[PBE0@PBE] ordered Mg0.5Zn0.5O (space group P4/mmm), +3% biaxial strain in the (001) plane, other dimensions held: computed band gap = 3.8 eV [experimental value: Mg0.5Zn0.5O (alloy): band gap = 4.5 eV (film)]
[GW (G₀W₀@PBEsol)] ordered In0.75Al0.25P (space group P-4m2): computed band gap = 1.7 eV [experimental value: In0.75Al0.25P (alloy, P63mc): band gap = 2.05 eV (nanostructure, 300 K, cathodoluminescence)]
[r2SCAN+rVV10] WO3 (space group Ama2), on the lattice of CrO3: computed band gap = 3.1 eV [experimental value: unstrained WO3 (P21/c): band gap = 2.7 eV (indirect)]
[GW (G₀W₀@PBE)] ScGaAl2N4 (space group P-42m): computed band gap = 4.2 eV
[LDA] Mo2S2SeTe (space group P3m1), +1.5% biaxial strain in the (0001) plane: computed band gap = 0.3 eV
[GW (G₀W₀@PBE)] ZrSiC2 (space group P63mc): computed band gap = 1.1 eV
[PBEsol] Ag2O3 (space group Fdd2), -1.5% uniaxial strain along [001]: computed band gap = 0.4 eV
[LAK] RuIr (space group R-3m), +2.4% shear strain between [0001] and [1-100]: computed band gap = 0.0 eV
[PBEsol] ordered Si2.5Ge0.5N4 (space group Pm), -1.5% uniaxial strain along [100]: computed band gap = 3.9 eV
[GW (G₀W₀@PBE)] ordered GaSe0.5S0.5 (space group P-6m2): computed band gap = 2.1 eV
[r2SCAN] AuIn2Sn2 (space group C2/c), +3.6% uniaxial strain along [001], other dimensions held: computed band gap = 0.0 eV
[PBE] BaTe2 (space group I4/mcm), +2% biaxial strain in the (001) plane: computed band gap = 0.4 eV
[r2SCAN] NaBaZrBiO6 (space group P4/nmm), -1.5% uniaxial strain along [110], other dimensions held: computed band gap = 2.1 eV
[PBEsol] LiNbO3 (space group R3m): computed band gap = 2.8 eV [experimental value: LiNbO3 (R3c): band gap = 4.0 eV (approximate)]
[LDA] Pd3NiGeSi3 (space group Pm): computed band gap = 0.0 eV
[PBEsol] Al4P3As (space group Pm), -0.75% biaxial strain in the (100) plane: computed band gap = 1.2 eV
[PBEsol] Cr3MnGaIn (space group P4mm): computed band gap = 0.0 eV
[r2SCAN] AlN (space group F-43m), +1.5% uniaxial strain along [111]: computed band gap = 3.9 eV [experimental value: unstrained AlN (zincblende, F-43m): band gap = 5.4 eV (298 K)]
[PBE] cubic perovskite BaIrO3: computed band gap = 0.0 eV [experimental value: BaIrO3 (9R, C2/m): optical gap = 0.15 eV (single crystal, approximate, gap opening below the 180 K magnetic transition)]
[rSCAN] Al6P5As (space group P3m1), at 2 GPa: computed band gap = 1.6 eV
[PBE] Pt2Ni2GeSi3 (space group Pm), +2% biaxial strain in the (100) plane, other dimensions held: computed band gap = 0.0 eV
[PW91] ZnBiAlS4 (space group I-4): computed band gap = 1.2 eV
[PBE] YNbO4 (space group P21/c), -1.5% biaxial strain in the (100) plane: computed band gap = 2.3 eV [experimental value: unstrained YNbO4 (C2/c): optical gap = 4.4 eV (luminescence excitation spectrum)]
[PBE] WSi3O8 (space group C2), +1% uniaxial strain along [001]: computed band gap = 1.2 eV
[r2SCAN] MgCoNi2C (space group P4/mmm), +3% shear strain between [100] and [001]: computed band gap = 0.0 eV
[r2SCAN] Ti5CN4 (space group R-3m), on the lattice of Zr5CN4: computed band gap = 0.0 eV
[PBE0] Ca5Ga2As6 (space group Pbam): computed band gap = 1.5 eV
[LDA] ordered SnS0.5Se0.5 (space group Pmn21), at 4 GPa: computed band gap = 0.5 eV
[PBEsol] ZrSn2S6, 2D form, -0.5% biaxial strain in its plane: computed band gap = 0.9 eV
[PBE0@PBE] LiBiO3 (space group R-3c), on the lattice of LiNbO3: computed band gap = 3.2 eV [experimental value: unstrained LiBiO3 (Pccn): optical gap = 1.8 eV (diffuse reflectance)]
[PBEsol] CoAlO3 (space group R-3) (remark: doubtful): computed band gap = 1.2 eV
[PBE] Pb2CGe (space group P3m1), at 4 GPa: computed band gap = 0.0 eV